First-principles data

WMoRuPt (Pmmm) by r²SCAN -> V/N 14.9 Å³/atom
La2BiAs (P63/mmc) by r2SCAN+rVV10 -> V/N 33.2 Å³/atom
Mg3Zr2In3 (Pmmm) by r²SCAN -> V/N 21.4 Å³/atom
Y2NiSb (Amm2) by r²SCAN -> V/N 23.9 Å³/atom
Tm(OH)2Cl (Pnma) by r2SCAN+rVV10 -> V/N 11.2 Å³/atom; vs observed: volume 11.57 Å³/atom (140 K, diffraction)
TiRuSi (P-62m) by r²SCAN -> V/N 14.2 Å³/atom; vs observed: TiRuSi (Ima2): volume 14.16 Å³/atom (diffraction)
Ti2AuGa2 (P4/mbm) by r²SCAN -> V/N 16.3 Å³/atom
Sc2InTe4 (Cmcm) by r2SCAN+rVV10 -> V/N 29.3 Å³/atom
ErCd2 (P6/mmm) by r²SCAN -> V/N 23.6 Å³/atom
Ba2CaMg (P4/mmm) by r²SCAN -> V/N 48.3 Å³/atom
Ca4Zn2In (R-3m) by r²SCAN -> V/N 28.9 Å³/atom
CoPdB (Fdd2) by r²SCAN -> V/N 10.7 Å³/atom
Pt12AuSb3 (P4/mmm) by r²SCAN -> V/N 16.5 Å³/atom
K2Sn2S3 (I213) by r2SCAN+rVV10 -> V/N 31.2 Å³/atom
MgVP2O7 (P-1) by r2SCAN+U -> V/N 10.9 Å³/atom
MgCd2TeO6 (P21/c) by r²SCAN -> V/N 11.5 Å³/atom
GaSi64 (P-43m) by r²SCAN -> V/N 20.0 Å³/atom
LaAc4S5 (I4/m) by r2SCAN+rVV10 -> V/N 27.5 Å³/atom
Ba2AgSn (Fm-3m) by r²SCAN -> V/N 36.5 Å³/atom
potassium chlorate(V) (KClO3) (Pnma) by r²SCAN -> V/N 17.0 Å³/atom; vs observed: volume 17.35 Å³/atom (296 K, diffraction)
Na3Eu3GaSb4 (P63mc) by r2SCAN+rVV10 -> V/N 30.8 Å³/atom
RuCuZn (P4/nmm) by r²SCAN -> V/N 12.8 Å³/atom
ZnAlAsS (R3m) by r²SCAN -> V/N 21.3 Å³/atom
Ni7AlSb2As2 (I4/mmm) by r²SCAN -> V/N 15.1 Å³/atom
BaAlBi2 (Cmcm) by r2SCAN+rVV10 -> V/N 33.5 Å³/atom
VCo3 (Pm-3m) by r²SCAN -> V/N 10.8 Å³/atom; vs observed: VCo3 (P6/mmm): volume 11.21 Å³/atom (diffraction)
CsK2OI (P4/mmm) by r2SCAN+rVV10 -> V/N 32.9 Å³/atom
PtGa (P63/mmc) by r²SCAN -> V/N 16.9 Å³/atom
Hf4Cu2In5 (P2/m) by r²SCAN -> V/N 20.1 Å³/atom
K2VCl4F2 (C2/m) by r2SCAN+U -> V/N 22.2 Å³/atom
Cu18Ga (R-3) by r²SCAN -> V/N 11.6 Å³/atom
Ni3Zn5 (Cmmm) by r²SCAN -> V/N 12.1 Å³/atom